SiC (P3m1), pressurized to 0.5 GPa by rev-vdW-DF2 → average volume per atom 11.0 A^3/atom [lab value: SiC (R3m) at ambient pressure: volume 10.36 Å³/atom (diffraction)]
chalcopyrite AgAlSe2 (I-42d) by DFT (PBE) → average volume per atom 25.3 A^3/atom [lab value: volume 23.83 Å³/atom (diffraction)]
BaPbBr6 (R-3m) by DFT (PBEsol) → average volume per atom 34.2 A^3/atom
SiSn (Imm2) by DFT (PBE) → average volume per atom 29.3 A^3/atom
Rb2PbCdBr6 (P4/mmm), pressurized to 1.5 GPa by PET-MAD-S 1.6 (machine-learned potential) → average volume per atom 35.5 A^3/atom
TiPtSi (Pnma) by DFT (PBE) → average volume per atom 15.0 A^3/atom
Pt2NCl (P42) by DFT (PBE) → average volume per atom 21.0 A^3/atom
PbTaGe2 (Pmm2) by PET-OMAD-S (machine-learned potential) → average volume per atom 25.0 A^3/atom
TiMo2NbS8 (P3m1) by GFN1-xTB (tight binding) → average volume per atom 17.2 A^3/atom
CrFeCoSi (F-43m) by MACE-MPA-0 (machine-learned potential) → average volume per atom 11.0 A^3/atom
Ge3Sn (P-4m2) by GFN1-xTB (tight binding) → average volume per atom 26.1 A^3/atom
Zr2NbCN2 (Immm) by PET-MAD-S 1.6 (machine-learned potential) → average volume per atom 12.0 A^3/atom
GeSiO4 (P-421m), +1.2% biaxial strain in the (100) plane by PET-OMat-S (machine-learned potential) → average volume per atom 9.0 A^3/atom
CoCu (P63/mmc), +0.8% uniaxial strain along [1-100] by MEAM (force field) → average volume per atom 11.6 A^3/atom
gamma-CuBr by PBEsol+D3(BJ) → average volume per atom 21.3 A^3/atom [lab value: volume 23.03 Å³/atom (diffraction)]
Ag6GaSn (Pmm2), +3% (001) biaxial strain by PET-MAD-S 1.6 (machine-learned potential) → average volume per atom 18.3 A^3/atom
GeSi5 (Pmma), pressurized to 3 GPa by SevenNet-0 (machine-learned potential) → average volume per atom 20.2 A^3/atom
O3-NaScO2 by DFT (PBEsol) → average volume per atom 11.6 A^3/atom [lab value: volume 11.77 Å³/atom (diffraction)]
In3GaN4 (P3m1) by GFN1-xTB (tight binding) → average volume per atom 16.1 A^3/atom
CdI2-type TiTe2 by DFT-LDA → average volume per atom 24.6 A^3/atom [lab value: volume 26.76 Å³/atom (diffraction)]
Si3C (P3m1) by DFT (PBEsol) → average volume per atom 14.8 A^3/atom
GeSi2 (P3m1) by GFN1-xTB (tight binding) → average volume per atom 22.7 A^3/atom
CdGeAs2 (R3m), pressurized to 12 GPa by DFT-LDA → average volume per atom 21.9 A^3/atom
V3Nb2C5 (I4/mmm) by r2SCAN meta-GGA → average volume per atom 10.1 A^3/atom